Sn4S5 [C2/m], start: HSE06 | G0W0 from HSE06 | minimum direct energy gap Eg from HSE06-based G₀W₀ 1.50 eV | smallest vertical gap relative to the band gap Eg, both from HSE06-based G₀W₀ 0.00 eV
Ge3Se4 [P212121], start: HSE06 | G0W0 from HSE06 | minimum direct energy gap Eg from HSE06-based G₀W₀ 1.43 eV | smallest vertical gap relative to the band gap Eg, both from HSE06-based G₀W₀ 0.14 eV
MgZn3Te4 [I-42m] | G0W0 from HSE06 | minimum direct energy gap Eg from HSE06-based G₀W₀ 2.99 eV | smallest vertical gap relative to the band gap Eg, both from HSE06-based G₀W₀ 0.00 eV [experiment: MgZn3Te4 (alloy, F-43m): band gap = 2.4 eV (UV-vis-NIR transmittance)]
AlNb3O9 [P-6c2] | G0W0 from HSE06 | minimum direct energy gap Eg from HSE06-based G₀W₀ 7.12 eV | smallest vertical gap relative to the band gap Eg, both from HSE06-based G₀W₀ 0.09 eV
ZnBeTe2 [I-42d] | G0W0 from HSE06 | minimum direct energy gap Eg from HSE06-based G₀W₀ 3.40 eV | smallest vertical gap relative to the band gap Eg, both from HSE06-based G₀W₀ 0.08 eV
Mg2ZnS3 [Cmc21] | G0W0 from HSE06 | minimum direct energy gap Eg from HSE06-based G₀W₀ 5.19 eV | smallest vertical gap relative to the band gap Eg, both from HSE06-based G₀W₀ 0.00 eV
Sr2Bi2Se5 [P-3m1] | G0W0 from HSE06 | minimum direct energy gap Eg from HSE06-based G₀W₀ 1.51 eV | smallest vertical gap relative to the band gap Eg, both from HSE06-based G₀W₀ 0.00 eV
Ta2O5 [Pnma], start: HSE06 | G0W0 from HSE06 | minimum direct energy gap Eg from HSE06-based G₀W₀ 5.60 eV | smallest vertical gap relative to the band gap Eg, both from HSE06-based G₀W₀ 0.00 eV [experiment: Ta2O5 (Amm2): band gap = 4.0 eV (powder, diffuse reflectance)]
cubic pyrochlore Ca2Ta2O7 | G0W0 from HSE06 | minimum direct energy gap Eg from HSE06-based G₀W₀ 4.94 eV | smallest vertical gap relative to the band gap Eg, both from HSE06-based G₀W₀ 0.00 eV
AlTa3O9 [P-6c2] | G0W0 from HSE06 | minimum direct energy gap Eg from HSE06-based G₀W₀ 7.38 eV | smallest vertical gap relative to the band gap Eg, both from HSE06-based G₀W₀ 0.22 eV
AlV3O9 [C2/c] | G0W0 from HSE06 | minimum direct energy gap Eg from HSE06-based G₀W₀ 4.92 eV | smallest vertical gap relative to the band gap Eg, both from HSE06-based G₀W₀ 0.00 eV
BaGeSe3 [Cmce] | G0W0 from HSE06 | minimum direct energy gap Eg from HSE06-based G₀W₀ 2.48 eV | smallest vertical gap relative to the band gap Eg, both from HSE06-based G₀W₀ 0.20 eV
In2AlN3 [Cmc21] | G0W0 from HSE06 | minimum direct energy gap Eg from HSE06-based G₀W₀ 2.52 eV | smallest vertical gap relative to the band gap Eg, both from HSE06-based G₀W₀ 0.00 eV
ordered Mg0.25Hg0.25Cd0.5S [I-42m] | G0W0 from HSE06 | minimum direct energy gap Eg from HSE06-based G₀W₀ 2.75 eV | smallest vertical gap relative to the band gap Eg, both from HSE06-based G₀W₀ 0.00 eV
PbPr2Ge2S8 [Cc] | G0W0 from HSE06 (remark: 4f levels left out) | minimum direct energy gap Eg from HSE06-based G₀W₀ 3.75 eV | smallest vertical gap relative to the band gap Eg, both from HSE06-based G₀W₀ 0.12 eV
MgP4 [P21/c] | G0W0 from HSE06 | minimum direct energy gap Eg from HSE06-based G₀W₀ 1.65 eV | smallest vertical gap relative to the band gap Eg, both from HSE06-based G₀W₀ 0.13 eV